According to DFT (PBEsol), the Mn-Fe compound MnFe₂ (C2/m) (remark: doubtful) has a lattice parameter a of 4.263 Å, a unit-cell parameter b of 2.430 Å, a unit cell dimension c of 5.997 Å, a crystal density of 8.911 g/cm3, an average nearest-neighbor distance of 2.416 Å and a conventional unit cell angle β of 91.07 deg.
At the SevenNet-0+D3(BJ) (machine-learned potential) level, orthorhombic SiSe2 (Ibam) (+1% biaxial strain in the (100) plane, other dimensions held) (remark: doubtful: it relaxed to a cell whose proportions differ from the given one's by over 8%) shows a strain energy of 0.730 meV/atom and a direction-averaged in-plane stress σip (positive for tension) of 0.422 GPa.
According to DFT (PBE), LaAu₃SiAl (P2/m) (at the lattice parameters of LaAu₃GaAl) has an average nearest-neighbor distance of 2.801 Å and an average distance from the Si site to its 8 nearest neighbors of 2.774 Å.
According to DFT (r2SCAN), PbZnSiSe₄ (I4̄) has a mean atomic volume of 29 Å^3/atom.
At the PET-OMAD-S (machine-learned potential) level, Ta₂Si₃C₅ (I4̄m2) shows a mean atomic volume of 12 Å^3/atom.
At the DFT (PBE) level, GeSi7 (Cmm2) (at 1.5 GPa) shows a computed band gap of 0.2 eV.
At the MACE-MPA-0 (machine-learned potential) level, the cadmium silicide Cd₇Si (P4/mmm) shows a mean atomic volume of 22 Å^3/atom.
In the lab, Si3N4 (P63/m) shows a volume of 10.40 Å³/atom (295 K, diffraction). At the SevenNet-0 (machine-learned potential) level, cubic Si₃N₄ shows a mean atomic volume of 8 Å^3/atom.
According to DFT (PBEsol), the zirconium vanadium nitride Zr₂VN₃ (C2/m) has a lattice parameter a of 13.65 Å, a unit-cell parameter b of 3.151 Å, a unit cell dimension c of 3.144 Å, a crystal density of 6.946 g/cm3, an average nearest-neighbor distance of 2.148 Å and a conventional unit cell angle β of 103.2 deg.
At the DFT (PBE) level, InGaAlN3 (Cm) (+1.2% biaxial strain in the (010) plane) shows a mh* (harmonic average over directions) of 0.433 m_e, a strain energy of 3.490 meV/atom and a direction-averaged in-plane stress σip (positive for tension) of 3.773 GPa.
According to DFT (PBE), the erbium cobalt phosphide Er₂Co₁₂P₇ (P6̄) has a formation enthalpy of -0.8 eV per atom.
In experiments on CsPbBr3 (Pm-3m), the volume is 40.45 Å³/atom (diffraction). At the LAK level, α-CsPbBr₃ shows a mean atomic volume of 43 Å^3/atom.
At the DFT (PBEsol) level, the Na-Lu-Al compound NaLuAl₄ (Pm) shows a density of electronic states g(E) within roughly 0.2 eV on either side of the Fermi level of 0.450 states/eV per atom.
According to DFT (PBE), ordered PbZr₀.₅Ti₀.₅O₃ (I4mm) (-1% uniaxial strain parallel to [100]) has a computed band gap of 2.4 eV.
At the DFT (PBEsol) level, the rubidium potassium selenide RbKSe₃ (Cmc2₁) (remark: without LO-TO splitting) shows a highest optical phonon frequency at Γ of 239 1/cm.
According to SCAN, the Ca-La-Sn compound Ca₃La₃Sn₂ (Pmmm) ((001) in-plane biaxial strain of -4.5%) has a density of electronic states g(E) within roughly 0.2 eV on either side of the Fermi level of 0.873 states/eV per atom.